DFT results

HfTaNbN$_3$ (space group Imm2) by GGA-PBEsol -> electronic density of states near the Fermi level (within about 0.2 eV) 0.326 states/eV per atom
W$_2$Ag (space group Fmmm), +1.5% strain along the [100] axis, no transverse cell relaxation by PBE+SOC -> electronic density of states near the Fermi level (within about 0.2 eV) 0.690 states/eV per atom, average Fermi velocity 4.755 10⁵ m/s
Mn$_2$P (space group P$\bar{6}$2m), spin polarization neglected by GGA-PBEsol (remark: doubtful: the average over energy may be far from the value at the Fermi level itself, and can even change the other way) -> electronic density of states near the Fermi level (within about 0.2 eV) 1.060 states/eV per atom
Sr2TiRuO6 (space group I4/m), +1.6% biaxial strain in the (001) plane, other dimensions held by AM05 -> electronic density of states near the Fermi level (within about 0.2 eV) 0.329 states/eV per atom, spin polarization near E$_F$ -34.47 %, maximum local spin moment 1.303 μB
ZrPt$_2$Se$_6$ (space group P$\bar{3}$m1), (0001) in-plane biaxial strain of -1.2% by rev-vdW-DF2 -> electronic density of states near the Fermi level (within about 0.2 eV) 0.149 states/eV per atom, strain energy per atom 3.350 meV atom⁻¹, average in-plane stress (tensile positive) -1.967 GPa
hcp Ru (space group P63/mmc) by GGA-PBE -> electronic density of states near the Fermi level (within about 0.2 eV) 0.811 states/eV per atom, average Fermi velocity 6.692 10⁵ m/s
AlB$_3$N$_3$P (space group P3m1) by PBE+D3(BJ) -> electronic density of states near the Fermi level (within about 0.2 eV) 0.096 states/eV per atom
WSe3 (space group Imma) by GGA-PBE -> electronic density of states near the Fermi level (within about 0.2 eV) 0.542 states/eV per atom
WTiO$_4$ (space group Cmmm), (010) in-plane biaxial strain of -1% by GGA-PBE -> electronic density of states near the Fermi level (within about 0.2 eV) 0.601 states/eV per atom, strain energy per atom 4.508 meV atom⁻¹, average in-plane stress (tensile positive) -6.311 GPa
In$_4$CN$_3$ (space group Pm$\bar{3}$m) by GGA-PBEsol -> electronic density of states near the Fermi level (within about 0.2 eV) 0.317 states/eV per atom
NbW2S5Se, sheet, -3% uniaxial strain along a shortest lattice vector by GGA-PBE -> electronic density of states near the Fermi level (within about 0.2 eV) 0.427 states/eV per atom, strain energy per atom 11.92 meV atom⁻¹, 2D uniaxial stress σ (positive in tension) -3.990 N/m
GeSi3C3Sn (space group Pmm2), -1.5% uniaxial strain along [100] by GGA-PBE -> electronic density of states near the Fermi level (within about 0.2 eV) 0.160 states/eV per atom, longitudinal stress in uniaxial tension (+) or compression (−) -3.871 GPa
Sn$_3$SiC$_2$ (space group P3m1) by DFT-LDA (remark: doubtful) -> electronic density of states near the Fermi level (within about 0.2 eV) 0.285 states/eV per atom
Mn$_3$Co$_4$ (space group R$\bar{3}$m), (0001) in-plane biaxial strain of -3% by r²SCAN -> electronic density of states near the Fermi level (within about 0.2 eV) 1.346 states/eV per atom
barringerite (Fe$_2$P) by WC -> electronic density of states near the Fermi level (within about 0.2 eV) 1.110 states/eV per atom, spin polarization near E$_F$ -39.41 %, maximum local spin moment 2.027 μB; vs experiment: ordered moment = 2.2 μB (for Fe, the largest, at the site with five P neighbours, by neutron diffraction)
Sr$_2$TiMnO$_6$ (space group P4/mmm), [110]–[001] shear strain: +4.5% by GGA-PBE (remark: not the ground state; doubtful) -> electronic density of states near the Fermi level (within about 0.2 eV) 0.074 states/eV per atom, spin polarization near E$_F$ 94.03 %
Rh (space group Fm-3m) by GGA-PBEsol -> electronic density of states near the Fermi level (within about 0.2 eV) 1.283 states/eV per atom, average Fermi velocity 6.155 10⁵ m/s, Hill shear modulus 171.1 GPa, c$_{11}$ 462.5 GPa, c$_{12}$ 205.9 GPa, transverse sound velocity v$_t$ of the polycrystalline aggregate 3.694 km/s; vs experiment: shear modulus = 153 GPa, C11 = 413 GPa (fcc, 300 K), C12 = 194 GPa (fcc, 300 K), transverse speed of sound = 3470 m/s
NbH (space group I4/mmm), (001) in-plane biaxial strain of +1.5% by GGA-PBEsol -> electronic density of states near the Fermi level (within about 0.2 eV) 0.470 states/eV per atom, average Fermi velocity 5.294 10⁵ m/s, strain energy per atom 2.994 meV atom⁻¹, average in-plane stress (tensile positive) 3.919 GPa
TaScSb2Cl2 (space group P2/m, monoclinic), at 4 GPa by DFT-LDA -> electronic density of states near the Fermi level (within about 0.2 eV) 0.506 states/eV per atom
FeIr$_2$Ni (space group P4/mmm) by vdW-DF-C09 (remark: not the ground state) -> electronic density of states near the Fermi level (within about 0.2 eV) 1.255 states/eV per atom, average Fermi velocity 3.109 10⁵ m/s, spin polarization near E$_F$ 15.87 %, maximum local spin moment 2.526 μB
omega-Ta (space group P6/mmm) by rVV10 -> electronic density of states near the Fermi level (within about 0.2 eV) 1.103 states/eV per atom, average Fermi velocity 4.450 10⁵ m/s
W$_2$IrPt (space group Pmm2), (100) in-plane biaxial strain of -1.5% by DFT-LDA -> electronic density of states near the Fermi level (within about 0.2 eV) 0.504 states/eV per atom, average Fermi velocity 5.085 10⁵ m/s
HfTiCSi (space group R3m), (0001) in-plane biaxial strain of +4.5% by SCAN -> electronic density of states near the Fermi level (within about 0.2 eV) 0.432 states/eV per atom, average Fermi velocity 4.612 10⁵ m/s
AlB2-type TaB$_2$ by DFT-LDA -> electronic density of states near the Fermi level (within about 0.2 eV) 0.312 states/eV per atom, average Fermi velocity 9.173 10⁵ m/s